First-principles data

formula; space group; system; method; remark; result; expt.
BaCa3Si8; R32; -; DFT (r2SCAN); -; lowest zone-center optical phonon frequency (negative if imaginary) 71.67 1/cm; -
TiNiCuAl; P-6m2; -; DFT (r2SCAN); -; "ρph(300 K) in the ab plane 63.99 micro-ohm cm; phonon contribution to the c-axis resistivity at 300 K 185.5 micro-ohm cm; electron-phonon coupling strength λ 0.942; mean free path of electrons at 300 K 3.581 nm"; -
Ni3Si; Pm-3m; -; BEEF-vdW; -; V/N 10.9 Å³/atom; -
Si3C; P-3m1; +3% [11-20] uniaxial strain; DFT-PBEsol; without LO-TO splitting; highest-frequency Γ mode without LO–TO splitting 735 1/cm; -
trigonal BaSi2; P-3m1; -1.5% biaxial strain in the (11-20) plane; DFT-PBEsol; doubtful; "mean carrier speed at the Fermi energy 5.753 10⁵ m/s; directionally averaged resistivity–mean free path product 19.52 10⁻¹⁶ Ω m²"; -
In2GaAlO6; P-6m2; external pressure of 10 GPa; PET-OMAD-S (machine-learned potential); -; V/N 10.7 Å³/atom; -
Pb4GeSn3; Amm2; -; DFT (r2SCAN); without LO-TO splitting; highest-frequency Γ mode without LO–TO splitting 189 1/cm; -
ramsdellite TiO2; -; external pressure of 5 GPa; GFN1-xTB (tight binding); -; calculated energy band gap 1.91 eV; TiO2 (phase not stated) at ambient pressure: band gap = 3.2 eV (bulk)
Ba2Lu2O5; P4/mmm; external pressure of 8 GPa; hybrid DFT (HSE06); -; calculated energy band gap 3.56 eV; -
Na2ScCl5; P4/mmm; -; DFT-PBEsol; -; "lowest zone-center optical phonon frequency (negative if imaginary) -101.9 1/cm; mean electronic dielectric constant ε∞ 2.761; n_avg (long-wavelength limit, mean over directions) 1.662; birefringence Δn (ne − no) 0.032"; -
SrPdSb; P-6m2; -; SCAN; -; V/N 26.6 Å³/atom; -
MoAu6Zn; P4/mmm; -; DFT (r2SCAN); -; enthalpy of formation 0.14 eV atom⁻¹; -
MgAl2Se4; I-42m; -; GAM; without LO-TO splitting; highest-frequency Γ mode without LO–TO splitting 391 1/cm; -
beta1-Cu3Al; Fm-3m; (111) biaxial strain, ε = +2%; DFT (r2SCAN); without LO-TO splitting; highest-frequency Γ mode without LO–TO splitting 305 1/cm; -
HgIn4As4S; R3m; -; hybrid DFT (HSE06); -; calculated lowest direct bandgap 0.334 eV; -
BaIrAs2; R-3m; -; DFT-PBEsol; without LO-TO splitting; highest-frequency Γ mode without LO–TO splitting 203 1/cm; -
ScAgHfS4; Imma; fixed ScAgTiS4 cell; hybrid DFT (HSE06); -; calculated energy band gap 1.19 eV; -
Ca2CoZnO2Se2; P3m1; -; SevenNet-0 (machine-learned potential); "not the ground state; without LO-TO splitting"; highest-frequency Γ mode without LO–TO splitting 504 1/cm; -
Ti2TaNbCu8; C2/m; (010) biaxial strain, ε = -1%; hybrid DFT (HSE06); -; V/N 13.2 Å³/atom; -
HfZr2TiO8; Cmm2; -; DFT (r2SCAN); -; Debye temperature (elastic) 603.5 K; -
Sn5GeSe6; C2/m; -; DFT-PBEsol; -; calculated energy band gap 0.00 eV; -
CuAl2-type Fe2B; -; external pressure of 8 GPa; DFT-PBEsol; -; "N(E) within ~0.2 eV of EF 0.877 states/eV per atom; spin polarization near EF -0.91 %; max. atomic spin moment ms 1.546 Bohr magnetons"; Fe2B (tetragonal CuAl2-type, I4/mcm) at ambient pressure: ordered moment = 1.9 μB (for Fe)
Sr5MgN2Sb2; I4/mmm; -; DFT (r2SCAN); -; V/N 26.0 Å³/atom; -
LiInSnTe3Se; P1; -; rMS-RPBEl; -; calculated energy band gap 1.38 eV; -